| Formula | Space group | System | Functional | Volume [Å³/atom] | expt. |
|---|---|---|---|---|---|
| InGaS3 | R-3 | -1.5% uniaxial strain along [0001] | PBE | 20.6 | - |
| Cu2O | Pn-3m | - | RPBE | 14.0 | volume 12.96 Å³/atom (diffraction) |
| PbSnSSe | Pmm2 | -2.25% biaxial strain in the (001) plane | PBE | 27.4 | - |
| ordered FeSn0.25Ge1.75 | Amm2 | under biaxial strain of -2% in the (100) plane | SevenNet-l3i5 (machine-learned potential) | 14.8 | - |
| Y4SiO8 | C2/m | under 1.5 GPa pressure | vdW-DF-C09 | 13.4 | - |
| NbTiHf2N4 | Pmn21 | - | PBE | 11.0 | - |
| trigonal Te | P3121 | - | PBE+D3(BJ) | 32.1 | volume 34.00 Å³/atom (diffraction) |
| TiCdN2 | R-3m | - | PBEsol | 11.2 | - |